Calculated properties

Formula, Symmetry, Case, Method, Remark, Volume per atom [Å^3/atom], measured
wurtzite BP, P63mc, -1.5% uniaxial strain along [11-20], GFN1-xTB (tight binding), -, 12, unstrained BP (F-43m): volume 11.77 Å³/atom (diffraction)
VAlC2, No. 156, -, PET-OMAD-S (machine-learned potential), -, 10, -
ZnCdCaS3, No. 156, -1% (0001) biaxial strain, PET-OMat-S (machine-learned potential), -, 25, -
Zr3Sr2BaO9, No. 164, -, rigid-ion Morse (force field), -, 15, -
In2TeP, P4mm, at 1 GPa, SevenNet-0 (machine-learned potential), doubtful: it relaxed to a cell whose proportions differ from the given one's by over 8%, 27, -
MnTaB2, No. 38, +0.75% (010) biaxial strain, PBEsol, -, 10, -
antiperovskite SnSr3O, No. 221, -, PBEsol, -, 27, -
Zn5CdMg2O8, No. 8, +1% (001) biaxial strain, MACE-MPA-0 (machine-learned potential), -, 13, -
InAlN2, P3m1, +1.5% uniaxial strain along [0001], PBEsol, -, 13, -
HfZrN2, P-6m2, -, PET-OMat-S (machine-learned potential), -, 12, -
OsGdB2, No. 62, -, PBE+U, -, 13, -
Ti3LiS6, No. 164, +2% (0001) biaxial strain, PBE+D3(BJ), -, 17, -
AuZr, No. 221, -, EAM (force field), -, 21, -
AlGaO3, No. 31, +0.5% (001) biaxial strain, PBE, -, 14, -
SnGeO2, No. 129, +4.5% (001) biaxial strain, LDA, -, 16, -
AlGaIn2O6, No. 8, -1% (001) biaxial strain, SevenNet-0 (machine-learned potential), -, 12, -